Computed values

According to PET-OMAD-S (machine-learned potential), Ti2Co3NiAl6 [I4mm] (at 1.5 GPa) has an average volume per atom of 12.7 Å3/atom.

According to DFT-HSE06, Cd3Ga3Bi3SeS2 [Cm, monoclinic] has an average volume per atom of 29.3 Å3/atom.

According to DFT-HSE06, Hf2Ru [P4/mmm, tetragonal] has a theoretical Eg of 0.00 eV.

At the DFT-r2SCAN level, Rb2NaIrCl6 [I4/m, tetragonal] (remark: doubtful) shows a harmonic average of the effective mass of holes over crystal directions of 2.437 m_e.

According to MVS, PbCdSnTe3 [Imm2] has a density of states within about 0.2 eV of the Fermi energy of 0.059 states/eV per atom.

At the TASK level, tetra-auricupride (AuCu) (uniaxial [110] strain of -1%) shows a density of states within about 0.2 eV of the Fermi energy of 0.270 states/eV per atom and a Fermi-surface average of vF of 10.44 10⁵ m/s.

According to MACE-MPA-0 (machine-learned potential), Cs2KRbSe2 [P-4m2] has an average volume per atom of 47.3 Å3/atom.

At the HISS+SOC level, GaAl7N8 [P3m1, trigonal] shows a theoretical Eg of 5.80 eV.

According to DFT-r2SCAN, La3TaO7 [C222_1, orthorhombic] has an average volume per atom of 15.2 Å3/atom.

At the DFT (LDA) level, MgZn5TeSSe4 [Cm, monoclinic] shows an average volume per atom of 22.8 Å3/atom.

According to DFT-HSE06, HfMoPtS6 [P3m1, trigonal] (remark: doubtful: it includes the strain energy of another functional's geometry) has a formation energy per atom of -0.84 eV atom⁻¹.

At the WC level, KAlSbH [R3m, rhombohedral] (under biaxial strain of -2% in the (0001) plane) shows a theoretical Eg of 1.62 eV.

According to DFT-PBEsol, Y3Ru2Cu [P4/mmm, tetragonal] (remark: doubtful) has a Drude plasma frequency for light polarized in the basal plane of 4.129 eV.

According to DFT-r2SCAN, Na4Br3F [Pm-3m, cubic] has an average volume per atom of 23.7 Å3/atom.

According to DFT-PBEsol, YScIn2N4 [R3m, rhombohedral] (uniaxial [0001] strain of -3%) has an E(ε) − E(0) of 10.76 meV per atom and a uniaxial stress (tension positive) of -8.883 GPa.

At the MACE-MPA-0+D3(BJ) (machine-learned potential) level, K4CuP2S8 [P-1, triclinic] shows a bulk modulus of 18 GPa.

At the DFT-r2SCAN level, W4GaGe [P4/mmm, tetragonal] shows a density of states within about 0.2 eV of the Fermi energy of 0.744 states/eV per atom, a direction-averaged Drude plasma frequency of 5.294 eV, a Drude plasma frequency for light polarized in the basal plane of 4.808 eV, a Drude ħω_p (c-axis component) of 6.152 eV, a ρ × λ (directional average) of 9.370 10⁻¹⁶ Ω m² and a (ρλ)_ab of 10.43 10⁻¹⁶ Ω m².

According to TASK, AlB2N2P [I-4m2, tetragonal] has a theoretical Eg of 1.65 eV.

According to r2SCAN+D3(BJ), Ga2H2IBr3 [P3m1, trigonal] has a density of states within about 0.2 eV of the Fermi energy of 0.300 states/eV per atom.

According to N12-SX, chalcopyrite copper indium sulfide (under biaxial strain of +3% in the (001) plane) has an average volume per atom of 21.8 Å3/atom. Measurements on unstrained CuInS2 (I-42d) find a volume of 21.22 Å³/atom (diffraction).

According to PET-MAD-S 1.6 (machine-learned potential), Zr2GaC [R-3m, rhombohedral] has a formation energy per atom of -0.85 eV atom⁻¹.

According to rMS-RPBEl, Sr2Au3Si [Pmm2] has a density of states within about 0.2 eV of the Fermi energy of 0.509 states/eV per atom.

At the r2SCAN+rVV10 level, C54 titanium disilicide shows a density of states within about 0.2 eV of the Fermi energy of 0.346 states/eV per atom, a direction-averaged Drude plasma frequency of 5.345 eV and a ρ × λ (directional average) of 11.97 10⁻¹⁶ Ω m². In experiments on it, the plasma energy is 4.2 eV (optical).

According to DFT-PBEsol, RuCu8 [I4/mmm, tetragonal] (under an applied pressure of 6 GPa) has a theoretical Eg of 0.00 eV.